DFT results

| Compound | Space group | System | Functional | Remark | top zone-centre optical mode [cm^-1] | experiment |
|---|---|---|---|---|---|---|
| ordered In0.5GaAl0.5O3 | No. 146 | - | PBEsol | without LO-TO splitting | 662 | - |
| HfTi2O6 (hafnium titanium oxide) | No. 21 | on the lattice of GeTi2O6 | PBE | without LO-TO splitting | 1038 | - |
| W2MoS6 | P3m1 | -3% biaxial strain in the (0001) plane | PET-MAD-S 1.6+D3(BJ) (machine-learned potential) | without LO-TO splitting | 461 | - |
| ordered CdS0.5Te0.5 | No. 156 | +1.5% biaxial strain in the (0001) plane | Stillinger-Weber (force field) | without LO-TO splitting | 340 | - |
| Cd2HgS2Se | No. 156 | - | PBE | without LO-TO splitting | 267 | - |
| TiPt2CoSi4 (titanium platinum cobalt silicide) | No. 6 | - | MACE-MPA-0 (machine-learned potential) | without LO-TO splitting | 392 | - |
| Co3Pd2Si10 (cobalt palladium silicide) | No. 12 | - | MACE-MPA-0 (machine-learned potential) | without LO-TO splitting | 362 | - |
| Ga | No. 64 | -2.4% uniaxial strain along [010], other dimensions held | MACE-MPA-0 (machine-learned potential) | without LO-TO splitting | 209 | unstrained Ga (Cmce): highest zone-centre phonon = 246 cm⁻¹ (Raman scattering) |
| ordered Ga0.6Al0.4P0.4Sb0.6 | No. 8 | - | PET-OMat-S (machine-learned potential) | without LO-TO splitting | 390 | - |
| BaPbSn2O6 (barium lead tin oxide) | No. 44 | - | MACE-MPA-0 (machine-learned potential) | without LO-TO splitting | 642 | - |
| ordered Sn0.5Ge0.25Si0.25 | No. 115 | at 1.5 GPa | GFN1-xTB (tight binding) | without LO-TO splitting | 351 | - |
| Mg4PbP2Bi2 | No. 123 | - | MACE-MPA-0 (machine-learned potential) | without LO-TO splitting | 359 | - |